First-principles data

Mg3Y4Co2 (space group P2/m, No. 10), +1.5% uniaxial deformation along [100], cell otherwise fixed by PBEsol => N(E) within ~0.2 eV of EF 0.889 states/eV per atom, strain energy 0.905 meV per atom, longitudinal stress in uniaxial tension (+) or compression (−) 0.879 GPa
CrMoN2 (space group P4/mmm), at 3 GPa by PBEsol+SOC => N(E) within ~0.2 eV of EF 0.734 states/eV per atom, largest atomic spin magnetic moment 2.235 Bohr magnetons, maximum absolute m_orb over all atomic sites 0.035 Bohr magnetons
Ta2W5 (space group R-3m, No. 166) by PBEsol => N(E) within ~0.2 eV of EF 0.372 states/eV per atom, shear modulus (VRH average) 128.7 GPa, modulus of elasticity (Hill average) 336.2 GPa, elastic stiffness coefficient c11 459.2 GPa, elastic stiffness coefficient c12 201.8 GPa, elastic stiffness coefficient c13 210.7 GPa
CrPd3 (space group I4/mmm) by r2SCAN+SOC => N(E) within ~0.2 eV of EF 1.236 states/eV per atom, largest atomic spin magnetic moment 3.519 Bohr magnetons, maximum absolute m_orb over all atomic sites 0.036 Bohr magnetons
Fe3Sn (space group P6_3/mmc, No. 194), +1% biaxial (10-10) strain at constant perpendicular cell length by HSEsol => N(E) within ~0.2 eV of EF 0.318 states/eV per atom, spin polarisation near the Fermi level -22.87 %, largest atomic spin magnetic moment 3.030 Bohr magnetons [experimental value: unstrained Fe3Sn (P63/mmc): ordered moment 2.27 μB (single crystal, for Fe, 2 K, SQUID saturation magnetisation per Fe)]
IrPd2Ge4 (space group P-1, No. 2), uniaxial strain ∥ [001]: +2% by r2SCAN => N(E) within ~0.2 eV of EF 0.316 states/eV per atom, strain energy 3.059 meV per atom, longitudinal stress in uniaxial tension (+) or compression (−) 2.710 GPa
Sc2MnAuC (space group P4/mmm, No. 123) by SOGGA (remark: not the ground state) => N(E) within ~0.2 eV of EF 0.916 states/eV per atom, spin polarisation near the Fermi level -37.36 %, element-resolved orbital moment for the most magnetic element -0.009 Bohr magnetons
Cu5Zn2Ga (space group I4/mmm), +2.4% uniaxial strain along [110] by vdW-DF => N(E) within ~0.2 eV of EF 0.266 states/eV per atom
Sc2Ga3 (space group Immm), +1.5% biaxial strain in the (100) plane, other dimensions held by PBEsol => N(E) within ~0.2 eV of EF 0.741 states/eV per atom
Mn4C (space group Pm-3m, No. 221) by HSE06 => N(E) within ~0.2 eV of EF 0.550 states/eV per atom, spin polarisation near the Fermi level -65.72 %, largest atomic spin magnetic moment 4.405 Bohr magnetons
MgZrZn (space group P4/nmm, No. 129) by r2SCAN => N(E) within ~0.2 eV of EF 0.523 states/eV per atom
Ag4AuIn3 (space group P2/m, No. 10), with the lattice vectors of Ag4CuIn3 by r2SCAN => N(E) within ~0.2 eV of EF 0.229 states/eV per atom
IrCo4 (space group C2/m, No. 12), -2.4% uniaxial deformation along [100], cell otherwise fixed by PBEsol => N(E) within ~0.2 eV of EF 1.500 states/eV per atom, spin polarisation near the Fermi level -13.24 %, largest atomic spin magnetic moment 1.417 Bohr magnetons, strain energy 9.290 meV per atom, longitudinal stress in uniaxial tension (+) or compression (−) -11.16 GPa
L12 TiAl3 (space group Pm-3m, No. 221), ε_biax = +0.75% in the (001) plane by WC => N(E) within ~0.2 eV of EF 0.595 states/eV per atom, ⟨vF⟩ 5.182 10⁵ m/s, strain energy 1.202 meV per atom, avg. in-plane stress (+ = tension) 1.626 GPa
WZrTe4 (space group Cmm2, No. 35) by HSE06 => N(E) within ~0.2 eV of EF 0.245 states/eV per atom
LaCuGe (space group P-6m2), +1.5% biaxial strain in the (0001) plane, other dimensions held by vdW-DF3-opt1 => N(E) within ~0.2 eV of EF 0.627 states/eV per atom, ⟨vF⟩ 2.723 10⁵ m/s, strain energy 5.509 meV per atom, avg. in-plane stress (+ = tension) 3.197 GPa
Pt2NiAg3 (space group C2/m, No. 12), with the lattice vectors of Pt2NiCu3 by r2SCAN => N(E) within ~0.2 eV of EF 0.470 states/eV per atom, shear modulus (VRH average) 111.5 GPa, modulus of elasticity (Hill average) 307.2 GPa, Hill-averaged Poisson ratio 0.378, polycrystalline longitudinal sound velocity 5.806 km/s, polycrystalline shear wave velocity 2.575 km/s
InBi (space group P4/nmm, No. 129), ε_biax = -3.6% in the (100) plane by PBEsol => N(E) within ~0.2 eV of EF 0.357 states/eV per atom, avg. in-plane stress (+ = tension) -1.386 GPa
VSi (space group P2_13, No. 198) by r2SCAN => N(E) within ~0.2 eV of EF 0.447 states/eV per atom
inverse Heusler Ti2FeGa (space group F-43m), +2.4% uniaxial strain along [111] by SCAN => N(E) within ~0.2 eV of EF 1.579 states/eV per atom, ⟨vF⟩ 1.502 10⁵ m/s
Y3HfO (space group Pm-3m) by LAK => N(E) within ~0.2 eV of EF 1.324 states/eV per atom
Nb6AgAu3 (space group Amm2, No. 38) by vdW-DF2 => N(E) within ~0.2 eV of EF 0.751 states/eV per atom
TiSn2S2Te2Se2 (space group C2/m, No. 12) by LDA => N(E) within ~0.2 eV of EF 0.335 states/eV per atom
YMnRh2 (space group P4/mmm) by SCAN => N(E) within ~0.2 eV of EF 0.425 states/eV per atom, ⟨vF⟩ 5.322 10⁵ m/s, spin polarisation near the Fermi level 10.39 %, largest atomic spin magnetic moment 3.987 Bohr magnetons
Rh5Ag3 (space group Pmm2) by OFR2 => N(E) within ~0.2 eV of EF 1.424 states/eV per atom
BaHgP (space group P6_3/mmc, No. 194) by PBEsol => N(E) within ~0.2 eV of EF 0.821 states/eV per atom
Ge3Si2C (space group Cm, No. 8), under an applied pressure of 12 GPa by optB88-vdW => N(E) within ~0.2 eV of EF 0.089 states/eV per atom
K2LiCuPbO4 (space group Cm) by PBEsol => N(E) within ~0.2 eV of EF 0.356 states/eV per atom
Co5Ni3 (space group Cmmm, No. 65) by PBEsol => N(E) within ~0.2 eV of EF 1.095 states/eV per atom, spin polarisation near the Fermi level -71.80 %, largest atomic spin magnetic moment 1.635 Bohr magnetons
Ca4Ni4Ga (space group C2/m) by v2-sregTM => N(E) within ~0.2 eV of EF 0.541 states/eV per atom
Sr2Zn7Al (space group P-4m2, No. 115) by PBEsol+SOC => N(E) within ~0.2 eV of EF 0.491 states/eV per atom
K2TaBr6 (space group Fm-3m, No. 225), uniaxial strain ∥ [110]: +2.4% by r2SCAN+SOC => N(E) within ~0.2 eV of EF 0.860 states/eV per atom